Measurements on bulk ZrBaN2 (P4/nmm) find a smallest direct gap of 1.99 eV (298 K, diffuse reflectance). HSE12s gives a ZrBaN2(100) slab (P4/nmm) (10.3 Å thick layer) a theoretical direct band gap of 1.975 eV.
N12-SX gives a HgBaKSb(110) slab (F-43m) (5.8 Å thick layer) a theoretical direct band gap of 1.593 eV.
HISS gives an isolated sheet of La2SeF2Cl2 (R-3m) (number of layers: 1) a theoretical direct band gap of 4.161 eV and a direction-averaged hole mass m_h (harmonic mean) of 0.583 mₑ.
TASK predicts that a Tl5LaTe4(100) slab (C2/m) (9.9 Å thick layer) has a theoretical direct band gap of 2.553 eV.
HSE06 gives a HgBa2Sb2(100) slab (Cmc21) (7.3 Å thick layer) a theoretical direct band gap of 1.089 eV.
HISS gives the (110) surface of Pb3Sn2S4Se (I4mm) (11.7 Å film) a theoretical direct band gap of 1.274 eV.
HSE06 gives the (010) surface of Cs2Cd2SPo2 (C2/m) (4.7 Å film) a theoretical direct band gap of 2.509 eV.
LDA predicts that Al2Ga3P4Sb (Imm2) has a theoretical direct band gap of 0.711 eV.
HISS+SOC gives a HgPbBaO2Br2(010) slab (Cm) (10.3 Å thick layer) a theoretical direct band gap of 4.084 eV.
rVV10 gives ZrGeSSe3 (Cmc21) a theoretical direct band gap of 0.636 eV.
HSE06 gives a HgAg2SI2(100) slab (Cmc21) (13.6 Å thick layer) a theoretical direct band gap of 2.486 eV.
PBEsol predicts that a MgBa2S2I2(100) slab (I4/mmm) (9.9 Å thick layer) has a theoretical direct band gap of 2.766 eV.
PBEsol gives the (010) surface of Bi5Sb7 (Cm) (19.9 Å film) a theoretical direct band gap of 0.393 eV.
WC predicts that an InHgPSe(11-20) slab (R3m) (10.5 Å thick layer) has a theoretical direct band gap of 0.936 eV.
rev-vdW-DF2 gives a GaAl2P2As(010) slab (Imm2) (5.9 Å thick layer) a theoretical direct band gap of 0.580 eV.
Measurements on bulk AgAlSe2 (chalcopyrite, I-42d) find a band gap of 2.55 eV. HSEsol predicts that a silver aluminum selenide(101) slab (P42/m) (17.2 Å thick layer) has a theoretical direct band gap of 3.512 eV.
HSE06 gives SrBe2N2 (I4/mcm) a theoretical direct band gap of 3.187 eV.
r2SCAN gives a delta-lithium aluminate(110) slab (6.9 Å thick layer) a theoretical direct band gap of 4.159 eV.
PBEsol predicts that a (10-11) surface slab of AlP3 (about 10 Å thick, with gallium in place of the outermost aluminum) (remark: doubtful: the gap is so narrow that the bands may be crossed or inverted) has a theoretical direct band gap of 0.780 eV.
GW (G0W0@PBEsol) predicts that the (010) surface of Ga3Al3Sb2PAs3 (Cm) (6.1 Å film) has a theoretical direct band gap of 1.500 eV.
In experiments on Cd0.8Zn0.2Te (alloy, F-43m), the optical gap is 1.57 eV (300 K, transmission cut-on energy, optical transmission). PBEsol predicts that the (010) surface of Cd4ZnTe5 (Cm) (9.0 Å film) has a theoretical direct band gap of 1.497 eV.
HSE06 gives BaSI (C2/m) a theoretical direct band gap of 2.819 eV and a direction-averaged hole mass m_h (harmonic mean) of 1.737 mₑ.
rev-vdW-DF2 gives a sheet of Sb4SSeTe4 (Cm) (1 layer) a theoretical direct band gap of 0.882 eV.
Experimentally, bulk Mo0.5W0.5S2 (alloy, 2H, P63/mmc) has a smallest direct gap of 1.94 eV (80 K, reflectance spectroscopy). HSE06+D3(BJ) predicts that an isolated sheet of MoWS4 (Cmm2) (2L) has a theoretical direct band gap of 2.179 eV.
r2SCAN+D3(BJ)-ATM gives an yttrium fluoroselenide(101) slab (P4/nmm) (10.1 Å thick layer) a theoretical direct band gap of 2.074 eV.
GW (G0W0@r2SCAN) predicts that the (010) surface of Rb2PdO2 (Immm) (9.2 Å film) has a theoretical direct band gap of 1.641 eV.
HSE06 predicts that a (100) surface slab of VNa2KO4 (thickness ≈ 14 Å, indices referred to the ordered cell, S substituted for the outermost O) has a theoretical direct band gap of 3.190 eV.
HSE06 predicts that the (100) surface of K2NaScF6 (I4/m) (11.9 Å film) has a theoretical direct band gap of 6.838 eV.
HSE06 gives Mg2SSe (Pmmn) a theoretical direct band gap of 2.928 eV.
rVV10 predicts that a sheet of GaSBr (Pmn21) (3 layers) has a theoretical direct band gap of 1.769 eV.
HSE06 predicts that an In2PAs(010) slab (Cm) (4.2 Å thick layer) has a theoretical direct band gap of 2.384 eV.
HSE06 predicts that a CdMgSeTe(11-20) slab (R3m) (8.8 Å thick layer) has a theoretical direct band gap of 2.724 eV.